Simulation summary

Calculations on MgO4Zn3 in P-43m with r²SCAN yield a cell volume per atom of 12 Å³/atom. With r²SCAN, we obtain for As3CsSi21 in P-31m a cell volume per atom of 22 Å³/atom. Calculations on Cu2O in Aem2 with r2SCAN+U yield a cell volume per atom of 13 Å³/atom. Measurements on Cu2O (Pn-3m) find a volume of 12.97 Å³/atom (diffraction). Calculations on GeNaSe5Sr5 in Pm with r²SCAN yield a cell volume per atom of 30 Å³/atom. Calculations on K2Na4O15Sr12 in P-3m1 with r2SCAN+rVV10 yield a cell volume per atom of 17 Å³/atom. With r2SCAN+rVV10, we obtain for AlCd2LiS4 in Pmn21 a cell volume per atom of 22 Å³/atom. With r²SCAN, we obtain for Mg5Hg3 in P63/mcm a cell volume per atom of 22 Å³/atom. When it is measured, the volume is 21.90 Å³/atom (diffraction). With r²SCAN, we obtain for Hf14Li7N18 in C2/m a cell volume per atom of 11 Å³/atom. Calculations on Ge2LaNi in Cmcm with r²SCAN yield a cell volume per atom of 19 Å³/atom. With r²SCAN, we obtain for CN4Ta5 in P-6m2 a cell volume per atom of 11 Å³/atom. Calculations on Mo6N7 in Fm-3m with r²SCAN yield a cell volume per atom of 11 Å³/atom. With r2SCAN+rVV10, we obtain for LiNa2Sb in P63/mmc a cell volume per atom of 25 Å³/atom. With r²SCAN, we obtain for GeLi2MgS4 in I-4 a cell volume per atom of 21 Å³/atom. With r2SCAN+rVV10, we obtain for K28H26O in R3m a cell volume per atom of 22 Å³/atom. Calculations on GeO6Sn2 in Pbcn with r²SCAN yield a cell volume per atom of 11 Å³/atom. With r²SCAN, we obtain for As2Cs2Ni in Cmcm a cell volume per atom of 32 Å³/atom. Calculations on P3SiW in R3m with r²SCAN yield a cell volume per atom of 18 Å³/atom. With r²SCAN, we obtain for F6NaNbRb2 in P21/c a cell volume per atom of 16 Å³/atom. Calculations on Ni6B5 in Cmcm with r²SCAN yield a cell volume per atom of 8 Å³/atom. With r2SCAN+U, we obtain for Y7TiGeW7O32 in P1 a cell volume per atom of 12 Å³/atom. Calculations on F7KMg2Rb2 in I4/mmm with r2SCAN+rVV10 yield a cell volume per atom of 14 Å³/atom. Calculations on Os2RuTeV2 in I4/mmm with r2SCANh yield a cell volume per atom of 18 Å³/atom. Calculations on double perovskite Ca2MgO6W with HSE yield a cell volume per atom of 12 Å³/atom. In the lab, it shows a volume of 11.60 Å³/atom (293 K, diffraction). Calculations on La3Tl in Pm-3m with r²SCAN yield a cell volume per atom of 33 Å³/atom. Measurements on it find a volume of 32.39 Å³/atom (diffraction).